1. trigonal barium strontium tin oxide Ba2SrSn3O9 (No. 164): MACE-MPA-0 (machine-learned potential) lowest zone-centre optic mode frequency (negative when imaginary) -91.78 cm-1
2. orthorhombic indium bismuthide (No. 59), -1% biaxial strain in the (001) plane: GGA-PBEsol (remark: doubtful) mean magnitude of the group velocity on the Fermi surface 10.01 10⁵ m/s
3. rhombohedral ordered Si0.5Ge0.5 (No. 160): PET-OMat-S (machine-learned potential) cell volume per atom 21.9 A^3/atom
4. monoclinic ordered CdTe0.25Se0.25S0.5 (No. 8): PW91 orientationally averaged effective hole mass (harmonic average) 0.208 m₀
5. cubic gallium arsenide, +1.5% biaxial strain in the (110) plane, other dimensions held: MACE-MPA-0 (machine-learned potential) E(ε) − E(0) 4.860 meV atom⁻¹, half-trace of the in-plane stress tensor (compression negative) 2.099 GPa
6. GeBiSbTe4, sheet: MS2 E_vac − E_VBM 5.17 eV
7. orthorhombic Nb4CN3 (No. 42): GGA-PBEsol lattice constant a 5.693 angstrom, lattice constant b 5.910 angstrom, c 10.25 angstrom, ρ 8.201 g cm⁻³, avg. NN distance rNN 2.212 angstrom
8. rhombohedral IGZO (No. 160), -0.75% uniaxial strain along [1-100]: GGA-PBE cell volume per atom 12.2 A^3/atom
9. TaFe2 (Fd-3m): GGA-PBEsol cell volume per atom 12.5 A^3/atom
10. rhombohedral zinc indium aluminum oxide Zn3InAlO6 (No. 160): GGA-PBEsol cell volume per atom 11.4 A^3/atom
11. orthorhombic Hf4CN3 (No. 65), +3% biaxial strain in the (100) plane, other dimensions held: r²SCAN calculated band gap Eg 0.00 eV
12. rhombohedral IrCo intermetallic (No. 166), -1.2% uniaxial strain along [0001]: GGA-PBEsol near-Fermi-level density of states (DOS, window half-width ≈ 0.4 eV) 1.220 states/eV per atom, maximum spin magnetic moment on a single atom 1.592 μ_B, E(ε) − E(0) 3.278 meV atom⁻¹, uniaxial stress (tension positive) -6.485 GPa
13. tetragonal strontium titanate (No. 140), -3.6% biaxial strain in the (001) plane: PW91 (remark: doubtful) orientationally averaged effective hole mass (harmonic average) 4.525 m₀
14. rhombohedral hafnium titanium niobium nitride HfTi2Nb2N5 (No. 160), +1% uniaxial strain along [0001]: GGA-PBE cell volume per atom 10.6 A^3/atom
15. orthorhombic yttrium tantalum oxide Y3TaO7 (No. 67): SevenNet-0 (machine-learned potential) formation energy -3.18 eV/atom
16. hexagonal ordered GaTe0.5Se0.5 (No. 187): PBE+D3(BJ) lowest zone-centre optic mode frequency (negative when imaginary) 22.34 cm-1
17. hexagonal ordered GaSe0.5S0.5 (No. 187), P-6m2 order with 0% unlike pairs: PET-OMAD-S+D3(BJ) (machine-learned potential) energy measured from that of the P-6m2 ordering with an unlike-pair fraction of 33% 0.499 meV atom⁻¹
18. cadmium fluoride, 2D slab, +0.8% uniaxial strain along a shortest lattice vector: GGA-PBE electron affinity χ 4.93 eV
19. trigonal tantalum tungsten carbide Ta3WC2 (No. 164), P-3m1 order with 25% unlike pairs: GGA-PBE near-Fermi-level density of states (DOS, window half-width ≈ 0.4 eV) 0.313 states/eV per atom
20. NiSi2 (Fm-3m), at 9 GPa: SevenNet-0 (machine-learned potential) cell volume per atom 12.7 A^3/atom [lab value: NiSi2 (Fm-3m) at ambient pressure: volume 13.17 Å³/atom (diffraction)]
21. cubic CsO4Cl (No. 216), +0.8% biaxial strain in the (001) plane: PW91 lowest zone-centre optic mode frequency (negative when imaginary) 52.51 cm-1
22. InGaP2 (P3m1), +1.5% shear strain between [11-20] and [1-100]: GFN1-xTB (tight binding) E(ε) − E(0) 0.528 meV atom⁻¹, shear component of the stress tensor 0.495 GPa
23. rhombohedral ordered MgSn0.5Si0.5O3 (No. 146): rigid-ion Morse (force field) arithmetic mean of the Voigt and Reuss shear moduli 74.33 GPa, Hill-averaged Young's modulus 193.6 GPa, c11 328.7 GPa, c12 140.4 GPa, c13 76.73 GPa, c33 252.7 GPa
24. NbMoS3Se, sheet, +0.75% uniaxial strain along a shortest lattice vector: GFN1-xTB (tight binding) near-Fermi-level density of states (DOS, window half-width ≈ 0.2 eV) 0.826 states/eV per atom, E(ε) − E(0) 0.439 meV atom⁻¹, in-plane uniaxial stress (+ tensile, − compressive) 0.475 N/m
25. NbGe2Sb (R3m): GGA-PBEsol near-Fermi-level density of states (DOS, window half-width ≈ 0.2 eV) 0.574 states/eV per atom, mean magnitude of the group velocity on the Fermi surface 3.572 10⁵ m/s
26. tetragonal tin tungsten oxide SnWO5 (No. 107): PET-MAD-S 1.6 (machine-learned potential) cell volume per atom 18.4 A^3/atom
27. orthorhombic gallium aluminum arsenide Ga2AlAs3 (No. 44): LDA (VWN) orientationally averaged effective hole mass (harmonic average) 0.079 m₀
28. MoRu2IrO8 (Cmm2): DFT-LDA calculated band gap Eg 0.00 eV
29. LiLaBi2 (P4/nmm), +0.75% uniaxial strain along [110]: GGA-PBEsol uniaxial stress (tension positive) 0.388 GPa
30. orthorhombic NbAg intermetallic (No. 51): GGA-PBEsol near-Fermi-level density of states (DOS, window half-width ≈ 0.2 eV) 0.595 states/eV per atom, mean magnitude of the group velocity on the Fermi surface 4.760 10⁵ m/s
31. rhombohedral lithium niobium bismuth oxide Li2NbBiO6 (No. 146), R3 order with 50% unlike pairs: GGA-PBE (remark: doubtful: it includes the strain energy of another functional's geometry) formation energy -1.74 eV/atom
32. w-boron nitride, +2.4% uniaxial strain along [1-100]: GFN1-xTB (tight binding) calculated direct gap Eg,dir 8.986 eV [lab value: BN (hexagonal (layered), P63/mmc): smallest direct gap 6.42 eV (film, 300 K, photocurrent excitation spectroscopy)]